* Pr2Ga (Pnma): DFT-r2SCAN cell volume per atom 28.9 Å^3/atom; vs observed: volume 28.10 Å³/atom (diffraction)